{"compound": "ZrPtPd2", "space_group": "#63", "method": "SOGGA", "remark": "doubtful: it includes the strain energy of another functional's geometry", "formation energy [eV per atom]": -0.91}
{"compound": "Zr2Ir3Ni3", "space_group": "#47", "method": "HSE", "formation energy [eV per atom]": -0.63}
{"compound": "Ca3AuIn3SiGe", "space_group": "#174", "method": "MS2", "remark": "doubtful: it includes the strain energy of another functional's geometry", "formation energy [eV per atom]": -0.55}
{"compound": "Mg4NbRh5", "space_group": "P4/mmm", "method": "HSE", "remark": "doubtful: it includes the strain energy of another functional's geometry", "formation energy [eV per atom]": -0.67}
{"compound": "BaAgInP2", "space_group": "#12", "method": "MS-B86bl", "remark": "doubtful: it includes the strain energy of another functional's geometry", "formation energy [eV per atom]": -0.48}
{"compound": "Ti7FeCo5", "space_group": "Cm", "method": "r²SCAN", "remark": "doubtful", "formation energy [eV per atom]": -0.23}
{"compound": "ordered Hf1.5Zr2.5C2SO", "space_group": "#6", "method": "vdW-DF2", "remark": "doubtful: it includes the strain energy of another functional's geometry", "formation energy [eV per atom]": -1.63}
{"compound": "La2Sb", "space_group": "#62", "method": "DFT-LDA", "remark": "doubtful: it includes the strain energy of another functional's geometry", "formation energy [eV per atom]": -0.86, "expt.": "La2Sb (I4/mmm): formation enthalpy -293.8 kJ/mol (300 K, direct-reaction isoperibol calorimetry)"}
{"compound": "Cu10AlZn3Ga2", "space_group": "#38", "method": "r²SCAN", "remark": "doubtful: it includes the strain energy of another functional's geometry", "formation energy [eV per atom]": -0.11}
{"compound": "Ti6C3N2", "space_group": "C2/m", "method": "HSE", "remark": "doubtful: it includes the strain energy of another functional's geometry", "formation energy [eV per atom]": -1.38}
{"compound": "Rb2CuAuCl6", "space_group": "I4/mmm", "method": "PET-OMat-S (machine-learned potential)", "formation energy [eV per atom]": -1.25}
{"compound": "monoclinic zinc diphosphide", "method": "HSE", "remark": "doubtful: it includes the strain energy of another functional's geometry", "formation energy [eV per atom]": -0.31, "expt.": "ZnP2 (phase not stated): formation enthalpy -101.7 kJ/mol (298 K)"}